Computed values

According to B3LYP, C14 zirconium dialuminide (space group P6₃/mmc, no. 194) has a formation energy of -0.60 eV/atom. When ZrAl2 (P63/mmc) is measured, the formation enthalpy is -147 kJ/mol (give or take 0.024, at 298 K, from a review of thermodynamic studies). According to RPA, orthorhombic calcium dichloride (space group Pnnm, no. 58) (using the r2SCAN-rVV10 relaxed structure) has a formation energy of -2.73 eV/atom. Experimentally, it has a formation enthalpy of -795.7 kJ/mol (298 K, experimental value from the JANAF tables). At the vdW-DF-cx level, tetragonal lanthanum silicide La₃Si₂ (space group P4/mbm, no. 127) shows a formation energy of -0.67 eV/atom. At the PBEsol level, rhombohedral La-Ir compound LaIr₃ (space group R3̄m, no. 166) shows a formation energy of -0.48 eV/atom. According to PBE+D3, triclinic Ba₆Al₄(B₆O₁₃)(B₆O₁₄)(BO₃)₂ (space group P1̄, no. 2) has a formation energy of -2.78 eV/atom. According to HSE06+D3, alpha-silver orthovanadate has a formation energy of -1.06 eV/atom. At the B3LYP level, orthorhombic silver tungsten oxide (space group Pnn2, no. 34) shows a formation energy of -1.44 eV/atom. Measurements on Ag2WO4 (phase not stated) find a formation enthalpy of -221.2 kcal/mol (298 K). At the r²SCAN+D3 level, monoclinic zinc diarsenide (space group P2₁/c, no. 14) shows a formation energy of -0.20 eV/atom. Experimentally, it has a formation enthalpy of -7.6 kcal/mol (298 K). According to r²SCAN0, TiP-type molybdenum monocarbide has a formation energy of 0.16 eV/atom. Experimentally, MoC (phase not stated) has a formation enthalpy of -2 kcal/mol, or -0.0434 eV/atom (298 K). At the BEEF-vdW level, Li2WO3(TeO3) (space group P21/c) shows a formation energy of -1.91 eV/atom. At the vdW-DF2 level, Ba2YGaTe5 (space group Cmc21) shows a formation energy of -1.38 eV/atom. According to PBE0, RbTbSe2 (space group R-3m) has a formation energy of -1.98 eV/atom. At the HSE06 level, trigonal Ca-Mg-Bi compound CaMg₂Bi₂ (space group P3̄m1, no. 164) shows a formation energy of -0.68 eV/atom. According to MACE-MPA-0 (a learned potential that was trained on PBE), at its own relaxed structure and not DFT's, B2 HfRu (space group Pm-3m) has a formation energy of -0.81 eV/atom. Experimentally, it has a formation enthalpy of -184 kJ/mol (by calorimetry). At the r²SCAN, corrected for spin-orbit coupling level, scheelite-type lead molybdenum oxide shows a formation energy of -1.91 eV/atom. Measurements on it find a formation enthalpy of -1051.9 kJ/mol (wulfenite, 298.15 K). At the vdW-DF-cx level, rhombohedral rubidium chlorate (space group R3m, no. 160) shows a formation energy of -0.84 eV/atom. In the lab, RbClO3 (R3m) shows a formation enthalpy of -93.8 kcal/mol (298 K). According to PBEsol, zinc-blende CdSe (space group F-43m) has a formation energy of -0.57 eV/atom. When CdSe (α, P63mc) is measured, the formation enthalpy is -143.8 kJ/mol (298.15 K, second law evaluation, transpiration vapour pressure). At the HSE06 level, post-perovskite calcium iridate shows a formation energy of -1.73 eV/atom. At the r²SCAN+rVV10, corrected for spin-orbit coupling level, monoclinic osmium digermanide (space group C2/m, no. 12) shows a formation energy of -0.06 eV/atom. According to r²SCAN, Y-123 (yttrium barium cuprate) has a formation energy of -2.06 eV/atom. Measurements on it find a formation enthalpy of -2660 kJ/mol (solution calorimetry). According to vdW-DF-cx, L21 Co₂FeGe has a formation energy of -0.18 eV/atom. Experimentally, it has a formation enthalpy of -46 kJ/mol, or -0.12 eV per atom (give or take 0.022, at 298 K, by direct synthesis calorimetry). At the BLYP level, tetragonal diplatinum silicide (space group I4/mmm, no. 139) shows a formation energy of -0.63 eV/atom. Experiment gives Pt2Si (I4/mmm) a formation enthalpy of -190 kJ/mol (298.15 K, calorimetry). According to revPBE+D3, tetragonal gadolinium rhodium silicide GdRh₂Si₂ (space group I4/mmm, no. 139) has a formation energy of -1.21 eV/atom. At the optB86b-vdW level, α-SnS (space group Pnma) shows a formation energy of -0.54 eV/atom. When SnS (Pnma) is measured, the formation enthalpy is -100 kJ/mol (298 K). At the r²SCAN+D3 level, CeOs4P12 (space group Im-3) shows a formation energy of -0.75 eV/atom. According to r²SCAN, trigonal nickel silicide Ni₃₁Si₁₂ (space group P321, no. 150) has a formation energy of -0.46 eV/atom. Experimentally, Ni31Si12 (P321) has a formation enthalpy of -1850 kJ/mol. At the rVV10 level, scheelite LuLF shows a formation energy of -3.86 eV/atom. According to BLYP, hexagonal molybdenum germanide Mo₅Ge₃ (space group P6₃/mcm, no. 193) has a formation energy of 0.16 eV/atom. At the HSE06 level, monoclinic thallium gallium selenide shows a formation energy of -0.68 eV/atom. At the rev-vdW-DF2 level, skutterudite cobalt triarsenide shows a formation energy of -0.30 eV/atom. According to HSE06+D3, monoclinic Li₂In₂GeS₆ (space group Cc, no. 9) has a formation energy of -0.91 eV/atom. According to HSE06, LaPdBi (space group F-43m) has a formation energy of -1.22 eV/atom.